Simulation summary

- monoclinic In4Sb4SeS3 (Cm): r2SCAN+rVV10 (remark: doubtful: it includes the strain energy of another functional's geometry) E_mix (ref. InSbSe and InSbS, both Pm) -0.712 meV atom⁻¹
- PtZn3, slab cut parallel to the (100) plane, ca. 8 Å thick: HSE06 (remark: doubtful) N(E) within ~0.2 eV of E_F 0.195 states/eV per atom
- cubic LiFe3C (Pm-3m): r²SCAN net spin moment 1.56 μB per atom
- Pb3O4 (Pbam): r²SCAN atomic volume 17.0 Å³/atom; vs measured: Pb3O4 (P42/mbc): volume 18.20 Å³/atom (293 K, diffraction)
- tetragonal CoNi3Cu2Al6 (P4mm): HLE17 N(E) within ~0.4 eV of E_F 0.283 states/eV per atom, spin polarization ratio near the Fermi energy 1.35 %, largest local magnetic moment (spin contribution) 0.747 μB
- tetragonal UCu4Al8 (I4/mmm), iron atom occupying a copper lattice site, on 1 of 8 sublattice sites: MACE-MPA-0 (machine-learned potential) substitution energy E_sub -0.41 eV
- tetragonal CuAl3P2Se2 (P-4m2): r2SCAN+D3(BJ) computed maximum gap around the Fermi energy 1.183 eV, computed energy gap between occupied and unoccupied states 1.183 eV
- TiTaNbRh (F-43m): r²SCAN N(E) within ~0.4 eV of E_F 0.872 states/eV per atom
- Y4GaN3 (P63/mmc), neutral Ga-on-Y antisite (6-fold site), 48-atom cell, from the pure elements: PBEsol formation enthalpy 4.75 eV
- rhombohedral Ba2LaRuO6 (R-3), rubidium atom occupying a barium lattice site, on 1 of 6 sublattice sites: WC (remark: not the ground state; doubtful: it includes the strain energy of another functional's geometry) substitution energy E_sub 3.43 eV
- HfO2, slab cut parallel to the (100) plane, ca. 7 Å thick: PBEsol electron affinity 2.10 eV
- trigonal Sn3Ge11Si2 (P3m1), carbon atom occupying a germanium lattice site (site 8 of 11), on 1 of 33 sublattice sites: HSE06 computed energy gap between occupied and unoccupied states 0.079 eV
- Mg3Ga2Al, slab cut parallel to the (010) plane, ~7 Å thick ({001} of the parent tetragonal lattice): LDA N(E) within ~0.2 eV of E_F 0.420 states/eV per atom
- monoclinic PtV2Se6 (C2/m), 2D slab, 1L: r2SCAN+D3(BJ) WF 5.60 eV
- rhombohedral Zr6AlO (11-20) (R-3), 12.5 Å thick: PBEsol WF 3.62 eV
- monoclinic CoPd2 (C2/m): PET-OMat-S (machine-learned potential) compression modulus 161 GPa